Calculated properties

Q: What does DFT-HSE06 give for InFeGaF₆ (space group C2, monoclinic)?
A: The volume is 16.9 Å³ per atom.

Q: What does DFT-PBEsol give for Ca₃GeO₅ (space group P4̄3m, cubic)?
A: The volume is 14.2 Å³ per atom.

Q: What does MACE-MPA-0 (machine-learned potential) give for CdGa₄Sb₄S (space group R3m, rhombohedral) (under uniaxial strain of +1.6% in the [112̄0] direction)?
A: The volume is 29.4 Å³ per atom.

Q: What does DFT-r2SCAN give for ordered In₀.₇₅Ga₀.₂₅P₀.₅Sb₀.₅ (space group Cm, monoclinic)?
A: The volume is 28.6 Å³ per atom.

In experiments on HgS (F-43m), the volume is 25.05 Å³/atom (diffraction).
Task: estimate the DFT-r2SCAN result for HgS (space group R3m).
Answer: volume 26.2 Å³ per atom

Task: estimate the DFT-PBEsol result for Sr₃Al₂O₆ (space group R3̄c, rhombohedral).
Answer: volume 15.0 Å³ per atom

In experiments on unstrained CeN (Fm-3m), the volume is 15.73 Å³/atom (diffraction).
Task: estimate the DFT-r2SCAN result for NaCl-type CeN ((111) biaxial strain, ε = +1%).
Answer: volume 16.2 Å³ per atom

Q: What does DFT-PBEsol give for LaY₂Zn₆Al₆ (space group Fmmm, orthorhombic)?
A: The volume is 18.3 Å³ per atom.

Task: estimate the PET-OMAD-S (machine-learned potential) result for Cu₃InSnBi (space group R3, rhombohedral).
Answer: volume 19.2 Å³ per atom

Task: estimate the PET-OMat-S (machine-learned potential) result for Sr₃Ir₇Cu₂ (space group R3̄m, rhombohedral) (at p = 2.5 GPa).
Answer: volume 17.9 Å³ per atom

Q: What does DFT-r2SCAN give for SnIr3O8 (space group Immm)?
A: The volume is 11.0 Å³ per atom.

Q: What does rVV10 give for Zr₂PtS₂Se₄ (space group P3m1, trigonal)?
A: The volume is 23.9 Å³ per atom.